Calculated properties

Within DFT (PBE), TaNb2P3 in P2/m (remark: doubtful: it includes the strain energy of another functional's geometry) is found to have a formation energy of -0.6 eV atom⁻¹.

vanadium bismuth antimonide (V6BiSb) in P-6m2, hexagonal (under biaxial strain of +2% in the (11-20) plane) was studied in DFT (PBEsol), where its electronic density of states near the Fermi level (within about 0.2 eV) equals 0.826 states/eV per atom.

Measurements on CrNb3S6 (hexagonal Nb3CoS6 type, P6322) find a saturation moment per atom of 0.32 μB (single crystal, 2 K, SQUID magnetometry). CrNb3S6 in P6322 (spins ferromagnetic) was studied in SCAN, where its total magnetic moment per atom equals 0.3 μB per atom.

Within r2SCAN meta-GGA, Ti2PtPdSi4 in Pm (-1% uniaxial strain along [010]) is found to have a V/N of 15 Å^3/atom.